Computed values

## trigonal InAlN2 [P3m1], +1% uniaxial strain parallel to [0001]
PBE results
atomic volume: 13.3 Å³ per atom

## orthorhombic MoO3 (molybdenum trioxide) [Cmcm], (010)-plane biaxial strain: -2.4%, cell clamped out of plane
rev-vdW-DF2 results
average nearest-neighbor distance ⟨dNN⟩: 1.787 Å
minimum first-shell coordination distance d_min of Mo: 1.680 Å
longest center-to-vertex distance in the Mo coordination polyhedron: 1.680 Å

## tetragonal Fe6Co6PtNi [P4mm]
EAM (force field) results
GH: 67.63 GPa
polycrystalline Young's modulus (Hill): 181.3 GPa
elastic stiffness constant C11: 225.0 GPa
elastic stiffness constant C12: 176.1 GPa
elastic stiffness constant C13: 169.7 GPa
elastic stiffness constant C33: 221.1 GPa

## triclinic HfTa2Nb2C5 [P-1], atomic ordering with P-1 symmetry
r2SCAN+SOC results
remark: doubtful: it includes the strain energy of another functional's geometry
total-energy difference E − E(ordered Cm): -1.451 meV per atom

## tetragonal Y2O2Se (yttrium oxyselenide) [I4/mmm]
PBEsol results
calculated density: 5.589 g/cm3
average nearest-neighbor distance ⟨dNN⟩: 2.414 Å
lattice constant a: 3.789 Å
lattice constant c: 11.95 Å
average distance from the Y site to its 4 nearest neighbors: 2.201 Å

## tetragonal ScPbSe2I [I-4m2]
MACE-MPA-0 (machine-learned potential) results
remark: without LO-TO splitting
highest Γ-point phonon frequency: 212 cm-1

## tetragonal PbSnNb2O6 [P4/mmm], (100)-plane biaxial strain: +2.4%, cell clamped out of plane
PBEsol results
remark: doubtful
energy relative to the unstrained structure: 19.47 meV per atom

## Pb3S2Se [I4/mmm], +1.5% uniaxial strain along [001]
PBEsol results
energy relative to the unstrained structure: 2.471 meV per atom
σ_uniaxial (tensile > 0): 1.917 GPa

## BiSbS3, sheet
MACE-MPA-0 (machine-learned potential) results
lowest zone-center optical phonon frequency (negative if imaginary): 42.82 cm-1

## orthorhombic Ga4P3As [Amm2], P = 1.5 GPa
PBE results
reciprocal of the direction-averaged inverse hole effective mass: 0.172 m0

## rhombohedral In3Ga2P2As3 [R3m], P = 1 GPa
PET-MAD-S 1.6 (machine-learned potential) results
atomic volume: 24.7 Å³ per atom

## GeSi3 [P2/m], -0.8% biaxial strain in the (100) plane
GFN1-xTB (tight binding) results
remark: without LO-TO splitting
highest Γ-point phonon frequency: 450 cm-1
experimental value: Si0.75Ge0.25 (diamond-type random alloy, Fd-3m): highest zone-centre phonon 502 cm⁻¹ (film, 300 K, Raman scattering)

## cubic perovskite SrTaO3 [Pm-3m]
LDA results
remark: doubtful
average DOS within approximately ±0.2 eV of the Fermi level: 0.216 states/eV per atom

## orthorhombic Ta2NbSi6 [C222]
PBE results
ΔHf: -0.51 eV atom⁻¹

## Cs2PtI6 [Fm-3m]
RPBE results
electron effective mass m*: 0.42 m0

## trigonal TiSiC2 [P3m1]
rSCAN results
remark: doubtful: it includes the strain energy of another functional's geometry
ΔHf: -0.27 eV atom⁻¹